Simulation summary

When terbium iron garnet in #230 is calculated with HSEsol (remark: 4f levels left out), the calculated smallest direct band-gap energy Eg,dir is 3.15 eV. When potassium triniobate in #63 (r2SCAN-optimized structure) is calculated with CAM-B3LYP, the calculated smallest direct band-gap energy Eg,dir is 7.39 eV. When empressite (AgTe) (at the r2SCAN+rVV10 geometry) is calculated with r²SCAN0, the calculated smallest direct band-gap energy Eg,dir is 1.61 eV. In the lab, it shows a band gap of 0.73 eV (orthorhombic). When Ba3ClO10P3 in #29 (r2SCAN-optimized structure) is calculated with G₀W₀@r²SCAN, the calculated smallest direct band-gap energy Eg,dir is 8.42 eV. When lorandite (AsS2Tl) is calculated with r²SCAN0, the calculated smallest direct band-gap energy Eg,dir is 3.35 eV. Experimentally, it has a band gap of 1.8 eV (lorandite). When GdMnO3 in Pnma is calculated with r²SCAN0, the calculated smallest direct band-gap energy Eg,dir is 3.12 eV. We ran BLYP on O21Se6Sr4V2 in #43 (remark: it relaxed far from the starting structure) and found that its calculated smallest direct band-gap energy Eg,dir is 2.59 eV. Measurements on it find a band gap of 2.66 eV (powder, UV-vis diffuse reflectance). When anosovite-type tantalum(V) nitride is calculated with r²SCAN+rVV10, corrected for spin-orbit coupling, the calculated smallest direct band-gap energy Eg,dir is 1.83 eV. When Cd2Sb2Sr in #164 is calculated with r²SCAN0, the calculated smallest direct band-gap energy Eg,dir is 1.43 eV. When I3KO13V2 in #46 is calculated with r²SCANh, the calculated smallest direct band-gap energy Eg,dir is 2.64 eV. When pyrochlore lanthanum hafnium oxide is calculated with optB88-vdW, the calculated smallest direct band-gap energy Eg,dir is 4.28 eV. When K2S5Sn2 in #15 is calculated with BLYP, the calculated smallest direct band-gap energy Eg,dir is 1.33 eV. When Ca2H2Mg5O24Si8 in #12 is calculated with RPBE, the calculated smallest direct band-gap energy Eg,dir is 4.87 eV. When cesium tin triiodide in #62 (at the r2SCAN+rVV10 geometry) is calculated with an optimally tuned hybrid with spin-orbit coupling (remark: it relaxed far from the starting structure), the calculated smallest direct band-gap energy Eg,dir is 1.14 eV. When Sb5O7I in P21/c (on the r2SCAN+rVV10 structure) is calculated with PBEsol-1/2, the calculated smallest direct band-gap energy Eg,dir is 4.17 eV. When it is measured, the optical gap is 3.3 eV (2MC, single crystal, 298 K, optical absorption edge). We ran QSGW on BaHgS2 in #26 (at the r2SCAN+rVV10 geometry) and found that its calculated smallest direct band-gap energy Eg,dir is 2.65 eV.